| Compound | Symmetry | System | Method | Remark | Result | experiment |
|---|---|---|---|---|---|---|
| Ca2Ti2MnO8 | C2/m | +1% biaxial strain in the (001) plane | PET-OMat-S (machine-learned potential) | - | volume per atom 12.5 Å3/atom | - |
| Ca2SnO4 | Pbam | -1% uniaxial strain along [001] | PBE+D3 | - | calculated energy band gap 2.63 eV | unstrained Ca2SnO4 (Pbam): band gap 5.05 eV |
| intermetallic RhCo3 | Cmmm | - | MACE-MPA-0 (machine-learned potential) | - | lowest optical phonon frequency at Γ (imaginary shown as negative) 76.98 cm-1 | - |
| RhCo | R-3m | at 4.5 GPa | MACE-MPA-0 (machine-learned potential) | - | volume per atom 12.7 Å3/atom | - |
| B2 ScRu | Pm-3m | - | DFT (PBEsol) | - | lattice constant a 3.169 Å; density 7.620 g/cm^3; average distance from each atom to its closest neighbor 2.744 Å; smallest first-neighbour distance of scandium 2.744 Å; longest Sc–neighbour distance in the first coordination sphere 2.744 Å | a = 3.203 Å (CsCl type), density 7.4 g/cm³ (B2) |
| PbGeSiO6 | P2 | - | DFT (PBE) | - | calculated energy band gap 1.53 eV | - |
| silver aluminum gallium selenide Ag2AlGaSe4 | I-4 | - | PET-MAD-S 1.6 (machine-learned potential) | - | G_Hill 17.86 GPa; Young's modulus (Voigt–Reuss–Hill average) 48.23 GPa; C11 72.53 GPa; C12 47.29 GPa; C13 45.89 GPa; C33 62.56 GPa | - |
| beta-silicon nitride | - | initial space group P63/m | PET-OMAD-S (machine-learned potential) | - | C44 83.83 GPa | C44 108 GPa (single crystal, Brillouin scattering) |
| HfTi3Se5O3 | Pmm2 | at 6 GPa | DFT (PBEsol) | - | lattice constant a 3.221 Å; unit cell dimension b 8.652 Å; unit-cell parameter c 7.557 Å; density 6.031 g/cm^3; average distance from each atom to its closest neighbor 2.120 Å; smallest first-neighbour distance of hafnium 1.993 Å | - |
| intermetallic Mg3Bi | Pm-3m | - | r2SCAN meta-GGA | - | density of states N(E) averaged over approximately EF ± 0.2 eV 0.362 states/eV per atom; C11 54.35 GPa; C12 38.10 GPa | - |
| barium strontium zirconium oxide BaSrZr2O6 | Amm2 | -3% isotropic strain within the (010) plane | DFT (PBE) | - | calculated energy band gap 3.10 eV | - |
| WSSe | P-3m1 | -1.5% uniaxial strain along [11-20] | GFN1-xTB (tight binding) | - | lowest optical phonon frequency at Γ (imaginary shown as negative) 23.23 cm-1 | - |
| Ta3CN2 | C2/m | +1% uniaxial deformation along [100] | r2SCAN meta-GGA | - | calculated energy band gap 0.00 eV | - |
| Al4HfZrC5 | R3m | -0.75% uniaxial strain along [11-20] | DFT (PBE) | - | density of states N(E) averaged over approximately EF ± 0.4 eV 0.155 states/eV per atom; strain energy per atom 0.682 meV per atom; uniaxial stress σ (positive in tension) -2.470 GPa | - |
| indium aluminum antimonide In5AlSb6 | Cm | -0.75% uniaxial deformation along [010] | DFT (PBE) | - | longest Sb–neighbour distance in the first coordination sphere 2.905 Å; average Poisson strain 0.206 % | - |
| WO3 (tungsten trioxide) | Pm-3m | -1.6% uniaxial deformation along [001] | SevenNet-l3i5 (machine-learned potential) | - | lowest optical phonon frequency at Γ (imaginary shown as negative) -149.1 cm-1 | - |
| barium titanium tin oxide Ba2TiSnO6 | Fm-3m | +0.8% isotropic strain within the (001) plane | PBE0 | - | calculated smallest direct gap 5.285 eV | - |
| Hf3Si3N8 | R3 | - | DFT-LDA | - | volume per atom 11.2 Å3/atom | - |
| CoMn | Pm-3m | - | DFT (PBE) | - | density of states N(E) averaged over approximately EF ± 0.2 eV 0.874 states/eV per atom; mean magnitude of the group velocity on the Fermi surface 2.976 10⁵ m/s; spin polarization ratio near the Fermi energy 83.32 %; highest spin magnetic moment among all atomic sites 2.747 μ_B | - |
| NiAs-type chromium antimonide | P63/mmc | - | PET-OMat-S (machine-learned potential) | - | volume per atom 20.5 Å3/atom | volume 19.88 Å³/atom (diffraction) |
| MnI2 | C2/m | +1.6% uniaxial strain along [010], other dimensions held | rev-vdW-DF2 | doubtful | effective mass of electrons 1.46 m0 | - |
| titanium platinum palladium germanide TiPtPd2Ge2 | P2/m | constrained to the ZrPtPd2Ge2 lattice | r2SCAN meta-GGA | - | density of states N(E) averaged over approximately EF ± 0.4 eV 0.656 states/eV per atom | - |
| HgZnS2 | P3m1 | +1% biaxial strain in the (10-10) plane | Stillinger-Weber (force field) | without LO-TO splitting | highest-frequency Γ mode without LO–TO splitting 443 cm-1 | - |
| RbCl | Pm-3m | +3% biaxial strain in the (111) plane, other dimensions held | SevenNet-0+D3(BJ) (machine-learned potential) | - | strain energy per atom 7.003 meV per atom; half-trace of the in-plane stress tensor (compression negative) 1.119 GPa | - |